compound, space group, functional, result, experiment
potassium plumbate (K2PbO3), "Cmc2_1, orthorhombic", HSE06+D3, calculated least direct gap 2.93 eV; calculated band gap with spin-orbit coupling 2.92 eV; density 5.22 g/cm³; energy above competing phases 45 meV/atom, -
Na2HgSiTe4, "I-42m, tetragonal", hybrid DFT (HSE06), calculated least direct gap 0.87 eV; calculated band gap with spin-orbit coupling 0.74 eV, -
Ag2Ta4O11, "R-3c, rhombohedral", hybrid DFT (HSE06), calculated least direct gap 4.20 eV, band gap = 3.9 eV (powder)
Mg2InTaO6, "R3, rhombohedral", hybrid DFT (HSE06), calculated least direct gap 5.64 eV, -
Sr2GaO3Br, "P4/nmm, tetragonal", DFT (r2SCAN), calculated least direct gap 3.52 eV, -
K3SbS4, Cmc21, hybrid DFT (HSE06), calculated least direct gap 3.39 eV; calculated band gap with spin-orbit coupling 3.39 eV, -
In2TeS4, "I4/m, tetragonal", DFT (r2SCAN), calculated least direct gap 2.09 eV, -
K2Sn2Se5, "C2/c, monoclinic", hybrid DFT (HSE06), calculated least direct gap 1.85 eV; calculated band gap with spin-orbit coupling 1.67 eV, -
CeHgV2O8, "I-4m2, tetragonal", hybrid DFT (HSE06), calculated least direct gap 3.19 eV, -
PbGeS2, R3m, hybrid DFT (HSE06), calculated least direct gap 0.66 eV; calculated band gap with spin-orbit coupling 0.46 eV, -
HfMoO4, "Cmmm, orthorhombic", hybrid DFT (HSE06), calculated least direct gap 1.14 eV, -
CaNb3O6, "Immm, orthorhombic", DFT (r2SCAN), calculated least direct gap 0.21 eV, -
kesterite CZTSe, -, hybrid DFT (HSE06), calculated least direct gap 0.80 eV; calculated band gap with spin-orbit coupling 0.72 eV, "band gap = 0.98 eV (powder, diffuse reflectance), band gap = 1.0 eV (tetragonal)"
Sr2MgP2, "Cmc2_1, orthorhombic", hybrid DFT (HSE06), calculated least direct gap 2.21 eV; calculated band gap with spin-orbit coupling 1.97 eV; density 3.24 g/cm³; energy above competing phases -29 meV/atom, -
chalcopyrite BeSiAs2, I-42d, hybrid DFT (HSE06), calculated least direct gap 1.65 eV; calculated band gap with spin-orbit coupling 1.54 eV; density 4.12 g/cm³; energy above competing phases -111 meV/atom, -
CaBi2O(BO3)2, Pnma, hybrid DFT (HSE06), calculated least direct gap 4.52 eV; calculated band gap with spin-orbit coupling 4.02 eV; density 6.19 g/cm³; energy above competing phases -5 meV/atom, -
double perovskite Sr2CdTeO6, -, hybrid DFT (HSE06), calculated least direct gap 3.58 eV, "band gap = 3.8 eV (powder, diffuse reflectance)"
Ca4SnN4, P-1, hybrid DFT (HSE06), calculated least direct gap 2.19 eV; calculated band gap with spin-orbit coupling 2.19 eV; density 3.73 g/cm³; energy above competing phases -57 meV/atom, -
tetragonal potassium azide, "I4/mcm, tetragonal", hybrid DFT (HSE06), calculated least direct gap 5.53 eV, -
BaZrTe3, "Pnma, orthorhombic", hybrid DFT (HSE06), calculated least direct gap 0.34 eV, -
Ga2Al4O9, "P-3c1, trigonal", hybrid DFT (HSE06), calculated least direct gap 6.68 eV; calculated band gap with spin-orbit coupling 6.62 eV, -
CeHf3O8, P-1, hybrid DFT (HSE06), calculated least direct gap 4.08 eV; calculated band gap with spin-orbit coupling 3.97 eV; density 9.10 g/cm³; energy above competing phases 53 meV/atom, -
SrCa4O5, C2/m, hybrid DFT (HSE06), calculated least direct gap 5.48 eV; calculated band gap with spin-orbit coupling 5.15 eV; density 3.76 g/cm³; energy above competing phases 19 meV/atom, -
InAlSe2, "I4/mcm, tetragonal", hybrid DFT (HSE06), calculated least direct gap 0.32 eV, -